Computed values

| crystal | symmetry | case | functional | theoretical VBM–CBM gap [eV] | measured |
|---|---|---|---|---|---|
| MnFeCo5Pd | P4/mmm, No. 123 | - | GGA-PBEsol | 0.00 | - |
| LiAlS2 (lithium aluminum disulfide) | R3m, No. 160 | (11-20) surface, thickness t = 5.7 Å | HSE06@PBE | 3.11 | - |
| ordered Ta0.5Nb0.5N(10-10) | P-3m1, No. 164 | thickness t = 10.1 Å | GGA-PBE | 0.00 | - |
| HfTi2N3(10-10) | P-3m1, No. 164 | thickness t = 10.6 Å | AM05 | 0.00 | - |
| La2Si3N4O3 | P-421m | (100) surface, 7.8 Å film | vdW-DF-cx | 1.74 | - |
| beta-YPS | C2/m, No. 12 | - | HSE06@PBE | 6.69 | - |
| GaBNP | P3m1, No. 156 | - | HSEsol | 1.25 | - |
| rock-salt stannous telluride(0 0 1) | Fm-3m, No. 225 | thickness t = 15.7 Å | HSE | 0.43 | bulk SnTe (NaCl type, Fm-3m): band gap = 0.3 eV |
| ordered In0.75Ga0.25S | Pm, No. 6 | - | r2SCAN+D3(BJ) | 1.31 | - |
| Pt3Au2Ag(0 1 0) | Amm2, No. 38 | thickness t = 4.2 Å | BLYP | 0.00 | - |
| ordered ZnS0.5Se0.5 | R3m, No. 160 | - | HSE | 2.48 | - |
| zinc-blende indium monophosphide(1 1 0) | - | thickness t = 8.3 Å | HSE06@PBE | 1.96 | bulk InP (zincblende, F-43m): band gap = 1.42 eV |
| InAl3O6 | R3 | - | HSE | 5.46 | - |
| W2MoSi4Ge2(0 0 1) | C2, No. 5 | thickness t = 6.7 Å | r²SCAN | 0.00 | - |
| PbSnO2 | P4/nmm | sheet, 2 layers | PBE+D3(BJ) | 1.68 | - |
| VW3Ge2Si6(1 0 0) | C2/m, No. 12 | thickness t = 7.9 Å | GGA-PBEsol | 0.00 | - |